Calculated properties

Compound	Symmetry	lab value	Functional	Remark	Theoretical Eg [eV]
cubic Zn2O(SeO3)	P213, cubic	-	HSE06 hybrid DFT	-	4.86
orthorhombic In(SeH)Se	Pna21, orthorhombic	-	r2SCANh	-	2.31
trigonal Bi2MgO6 (bismuth magnesium oxide)	P-31m, trigonal	Bi2MgO6 (P42/mnm): optical gap = 1.61 eV (diffuse reflectance)	HSE06 hybrid DFT	-	2.06
monoclinic Ag2CdGeSeS3	Pc, monoclinic	-	DD-RSH-CAM with spin-orbit coupling	-	2.22
Sc2Hf5S13	R3	-	r2SCAN+rVV10	-	1.38
rhombohedral Nd3SbSe3	R3c, rhombohedral	-	r2SCAN meta-GGA	4f levels left out	0.71
tetragonal HfZrOs4Si2 (hafnium zirconium osmium silicide)	P4/mmm, tetragonal	-	HSE06 hybrid DFT	-	1.11
orthorhombic SnNbO3F	Pna21, orthorhombic	-	HSE06 hybrid DFT	-	3.27
Cs4Ge4Ta2O15	R-3m	-	r2SCAN meta-GGA	-	3.65
h-YInO3	-	band gap = 3.8 eV (powder, diffuse reflectance edge)	r2SCAN meta-GGA	-	2.64
hexagonal LiNbO2 (lithium niobium oxide)	P-6m2, hexagonal	-	HSE06 hybrid DFT	-	2.23
trigonal NaBa2PI2	P-3m1, trigonal	-	HSE06 hybrid DFT	-	2.15